First-principles data

AsBaFe2P [I4mm] by SevenNet-0 (machine-learned potential) → shear modulus (Hill average) 31.72 GPa, Young's modulus (Hill average) 81.86 GPa, elastic constant C11 138.4 GPa, elastic constant C12 33.16 GPa, elastic constant C13 46.12 GPa, elastic constant C33 75.80 GPa
Cd3S3Se2Zn2 [Cm] by PET-OMat-S (machine-learned potential) → shear modulus (Hill average) 21.14 GPa, Young's modulus (Hill average) 56.07 GPa, highest zone-centre vibration of the computed cell 286.5 cm⁻¹, energy of mixing from Cd5S3Se2 and Zn5S3Se2 in the Cm structure 10.18 meV/atom
Ga3In2P5 [Imm2] by PET-OMAD-S (machine-learned potential) → shear modulus (Hill average) 37.25 GPa, Young's modulus (Hill average) 95.29 GPa
CuNiRu2 [R-3m] by PET-OMat-S (machine-learned potential) → shear modulus (Hill average) 103.6 GPa, Young's modulus (Hill average) 268.3 GPa, elastic constant C11 392.2 GPa, elastic constant C12 156.0 GPa, elastic constant C13 126.4 GPa, elastic constant C33 368.0 GPa
Bi2ZnS4 [I-42d] by PET-OMAD-S (machine-learned potential) → shear modulus (Hill average) 20.46 GPa, Young's modulus (Hill average) 54.81 GPa, elastic constant C11 97.36 GPa, elastic constant C12 32.91 GPa, elastic constant C13 44.57 GPa, elastic constant C33 74.02 GPa
zircon-type hafnium orthosilicate by MACE-MPA-0 (machine-learned potential) → shear modulus (Hill average) 105.3 GPa, Young's modulus (Hill average) 272.2 GPa, elastic constant C11 391.1 GPa, elastic constant C12 77.80 GPa, elastic constant C13 141.9 GPa, elastic constant C33 493.4 GPa [expt.: Young's modulus 297 GPa (powder, nanoindentation)]
In6P4AsSb [Cm] by PET-OMAD-S (machine-learned potential) → shear modulus (Hill average) 26.31 GPa, Young's modulus (Hill average) 68.39 GPa, Poisson's ratio (Hill average) 0.300, Vickers hardness (empirical estimate) 3.973 GPa
IrNiSi2 [Pmn2_1] by PET-OMat-S (machine-learned potential) → shear modulus (Hill average) 83.11 GPa, Young's modulus (Hill average) 216.9 GPa, Poisson's ratio (Hill average) 0.305, longitudinal speed of sound in a polycrystal 5.611 km/s, transverse speed of sound in a polycrystal 2.971 km/s, elastic Debye temperature 414.8 K